Simulation summary

* ordered Zr0.75Hf0.25O2 (C2/c): PBEsol density 7.282 g/cm³, mean distance to the nearest neighbour 2.067 Å, lattice constant a 7.156 Å, lattice constant b 20.66 Å, lattice constant c 5.060 Å, β of the conventional cell 135.0 °
* Ga2In3Sb2As3 (R3m): PBE density 5.288 g/cm³, mean distance to the nearest neighbour 2.631 Å, lattice constant a 4.385 Å, lattice constant c 53.86 Å, mean distance from the Sb site to its 4 nearest neighbours 2.746 Å
* platinum dibismuthide (PtBi2) (P-3m1), initial structure: P-3m1: PBE density 12.11 g/cm³, mean distance to the nearest neighbour 2.797 Å, lattice constant a 4.169 Å, lattice constant c 5.587 Å, shortest distance from Pt to another atom 2.797 Å; vs experimental value: PtBi2 (pyrite, Pa-3): density 13.526 g/cm³ (298 K)
* InGaNSb (Pm): PBEsol density 6.096 g/cm³, mean distance to the nearest neighbour 2.160 Å, lattice constant a 6.122 Å, lattice constant b 3.286 Å, lattice constant c 8.753 Å, β of the conventional cell 97.72 °
* Ag (Im-3m): r²SCAN density 10.24 g/cm³, mean distance to the nearest neighbour 2.832 Å, lattice constant a 3.271 Å, shortest distance from Ag to another atom 2.832 Å; vs experimental value: Ag (cubic, Fm-3m): density 10.49 g/cm³
* Pt-Ni-Sn compound PtNi3Sn4 (R3m): PBE density 9.866 g/cm³, mean distance to the nearest neighbour 2.649 Å, lattice constant a 8.146 Å, lattice constant c 7.434 Å, mean distance from the Pt site to its 13 nearest neighbours 3.105 Å
* V3WSe7Te (P3m1): PBE+D3(BJ) density 7.046 g/cm³, mean distance to the nearest neighbour 2.509 Å, lattice constant a 3.314 Å, lattice constant c 25.20 Å, mean distance from the V site to its 6 nearest neighbours 2.512 Å
* Cu3IBr2 (P-3m1): PBE density 6.264 g/cm³, mean distance to the nearest neighbour 2.751 Å, lattice constant a 3.926 Å, lattice constant c 9.480 Å, mean distance from the Cu site to its 6 nearest neighbours 2.763 Å
* wurtzite InP (P63mc): PBEsol density 4.781 g/cm³, mean distance to the nearest neighbour 2.541 Å, lattice constant a 4.146 Å, lattice constant c 6.804 Å, mean distance from the P site to its 4 nearest neighbours 2.543 Å; vs experimental value: InP (P63mc): a = 4.142, c = 6.801 Å (nanostructure, X-ray diffraction); InP (sphalerite, F-43m): density 4.83 g/cm³
* lithium aluminate (LiAlO2) (P6_3/mmc): PBE density 2.738 g/cm³, mean distance to the nearest neighbour 1.808 Å, lattice constant a 2.896 Å, lattice constant c 11.01 Å, shortest distance from Al to another atom 1.942 Å; vs experimental value: LiAlO2 (phase not stated): density 2.554 g/cm³
* Nb-Al compound NbAl12 (Im-3): PBE density 3.075 g/cm³, mean distance to the nearest neighbour 2.774 Å, lattice constant a 7.663 Å, mean distance from the Nb site to its 12 nearest neighbours 2.774 Å
* Ni3Ti3SiGe2 (P-62m): PBE density 6.623 g/cm³, mean distance to the nearest neighbour 2.459 Å, lattice constant a 6.235 Å, lattice constant c 3.671 Å, mean distance from the Ni site to its 12 nearest neighbours 2.673 Å
* Ti2TaNbN4 (titanium tantalum niobium nitride) (Pmm2): PBEsol density 8.932 g/cm³, mean distance to the nearest neighbour 2.145 Å, lattice constant a 2.935 Å, lattice constant b 5.305 Å, lattice constant c 5.081 Å, mean distance from the Ti site to its 6 nearest neighbours 2.142 Å
* Al4As3Sb (Pmm2): PBEsol density 3.865 g/cm³, lattice constant a 4.105 Å, lattice constant b 8.220 Å, lattice constant c 5.786 Å, mean distance from the Al site to its 4 nearest neighbours 2.514 Å
* Ga2In2N3Sb (P1): PBE density 5.965 g/cm³, mean distance to the nearest neighbour 2.109 Å, lattice constant a 3.360 Å, lattice constant b 5.684 Å, lattice constant c 8.080 Å, mean distance from the N site to its 4 nearest neighbours 2.140 Å
* TiZr2HfSi4 (titanium zirconium hafnium silicide) (Pmm2): PBEsol density 6.428 g/cm³, mean distance to the nearest neighbour 2.652 Å, lattice constant a 3.757 Å, lattice constant b 7.517 Å, lattice constant c 4.767 Å, mean distance from the Hf site to its 10 nearest neighbours 2.831 Å
* Mo-Mg compound MoMg (Pm-3m): PBEsol density 6.047 g/cm³, mean distance to the nearest neighbour 2.778 Å, lattice constant a 3.208 Å, mean distance from the Mo site to its 8 nearest neighbours 2.778 Å
* SnMoSe4 (P2/m): r2SCAN+rVV10 density 6.175 g/cm³, mean distance to the nearest neighbour 2.572 Å, lattice constant a 5.853 Å, lattice constant b 3.594 Å, lattice constant c 6.788 Å, β of the conventional cell 92.08 °
* ordered Ge0.5Si0.5C (P3m1): PBE density 4.569 g/cm³, mean distance to the nearest neighbour 1.926 Å, lattice constant a 3.174 Å, lattice constant c 15.59 Å, mean distance from the Ge site to its 4 nearest neighbours 1.968 Å
* wurtzite cadmium sulfide: r²SCAN density 4.708 g/cm³, mean distance to the nearest neighbour 2.547 Å, lattice constant a 4.168 Å, lattice constant c 6.774 Å, mean distance from the Cd site to its 4 nearest neighbours 2.548 Å; vs experimental value: density 4.82 g/cm³ (300 K), a = 4.136, c = 6.714 Å
* zinc-blende NbN (F-43m): r²SCAN density 6.628 g/cm³, mean distance to the nearest neighbour 2.057 Å, lattice constant a 4.750 Å, shortest distance from Nb to another atom 2.057 Å; vs experimental value: NbN (fcc, Fm-3m): density 8.47 g/cm³
* MnNiAs (manganese nickel arsenide) (Pmm2): PBEsol density 8.265 g/cm³, mean distance to the nearest neighbour 2.344 Å, lattice constant a 3.545 Å, lattice constant b 3.608 Å, lattice constant c 5.923 Å, mean distance from the Ni site to its first shell of neighbours 2.567 Å
* Ba3O2Se (P-3m1): r²SCAN density 5.661 g/cm³, mean distance to the nearest neighbour 2.894 Å, lattice constant a 4.148 Å, lattice constant c 10.29 Å, mean distance from the Ba site to its 6 nearest neighbours 2.955 Å
* cesium hexafluoroaluminate (Cs3AlF6) (Fm-3m): PBE density 4.285 g/cm³, mean distance to the nearest neighbour 2.254 Å, lattice constant a 9.422 Å, mean distance from the Al site to its 6 nearest neighbours 1.848 Å; vs experimental value: a = 9.323 Å (diffraction)
* LiMg (P-6m2): PBE density 1.220 g/cm³, mean distance to the nearest neighbour 3.106 Å, lattice constant a 3.113 Å, lattice constant c 5.065 Å, mean distance from the Mg site to its 12 nearest neighbours 3.109 Å
* ordered CdSe0.5Te0.5 (R-3m): PBEsol density 7.321 g/cm³, mean distance to the nearest neighbour 2.870 Å, lattice constant a 4.079 Å, lattice constant c 20.38 Å, mean distance from the Cd site to its 6 nearest neighbours 2.905 Å
* SrC2-II (C2/c): PBEsol density 3.317 g/cm³, mean distance to the nearest neighbour 1.751 Å, lattice constant a 6.949 Å, lattice constant b 4.368 Å, lattice constant c 7.728 Å, β of the conventional cell 107.6 °; vs experimental value: a = 7.045, b = 4.468, c = 7.684 Å (powder X-ray diffraction, on the paper's own axes); SrC2 (I4/mmm): density 3.19 g/cm³ (pycnometry)
* ordered Sn0.75Ge0.25O2 (Pmmm): PBE density 6.457 g/cm³, mean distance to the nearest neighbour 2.023 Å
* VTaGe2 (Pmm2): PBEsol density 10.24 g/cm³, mean distance to the nearest neighbour 2.620 Å, lattice constant a 3.088 Å, lattice constant b 4.025 Å, lattice constant c 4.922 Å, mean distance from the V site to its 12 nearest neighbours 2.789 Å
* Hf3SnO8 (Pmm2): LDA density 10.09 g/cm³, mean distance to the nearest neighbour 2.030 Å, lattice constant a 3.514 Å, lattice constant b 7.109 Å, lattice constant c 5.153 Å, mean distance from the Sn site to its 4 nearest neighbours 2.032 Å
* In2Cs2Br3F3 (R3m): LDA density 5.080 g/cm³, mean distance to the nearest neighbour 2.524 Å, lattice constant a 7.210 Å, lattice constant c 17.25 Å, mean distance from the In site to its 3 nearest neighbours 2.318 Å
* Rb8GaNbO8 (C2/m): PBE density 3.790 g/cm³, mean distance to the nearest neighbour 2.299 Å, lattice constant a 12.52 Å, lattice constant b 5.517 Å, lattice constant c 12.37 Å, β of the conventional cell 91.31 °